First-principles data

cubic RhSbS in P213
functional: GGA-PBEsol
volume: 18.1 A^3/atom

stannite SnHgCu2Se4 in I-42m
functional: DFT-LDA
volume: 23.6 A^3/atom
measured: volume = 24.25 Å³/atom (diffraction)

cubic InIrZrMg in F-43m, +1.5% equibiaxial strain in (001)
functional: PET-OMat-S (machine-learned potential)
volume: 18.4 A^3/atom

cubic MgNiRuZr in F-43m
functional: DFT-LDA
volume: 14.9 A^3/atom

cubic CoTiCrSi in F-43m
functional: SevenNet-0 (machine-learned potential)
volume: 12.3 A^3/atom

PdAl6Ge2 in P-62m
functional: r²SCAN
volume: 16.7 A^3/atom

LaAuSn in P63mc, -1% biaxial strain in the (0001) plane
functional: OFR2
volume: 25.3 A^3/atom

trigonal GaB3As4 in P-3m1
functional: SevenNet-l3i5 (machine-learned potential)
volume: 15.3 A^3/atom

cubic Mo in Im-3m, -0.8% equibiaxial strain in (111)
functional: DFT-LDA
volume: 15.0 A^3/atom
measured: unstrained Mo (Im-3m): volume = 15.58 Å³/atom (diffraction)

Ti6N in P-31m
functional: DFT-LDA
volume: 14.5 A^3/atom

tetragonal BiOCl
functional: HSE06+D3
volume: 18.8 A^3/atom
measured: volume = 18.49 Å³/atom (293 K, diffraction)

CdSe in Fm-3m, -2.4% biaxial strain in the (110) plane
functional: r²SCAN
volume: 22.4 A^3/atom
measured: unstrained CdSe (P63mc): volume = 28.05 Å³/atom (diffraction)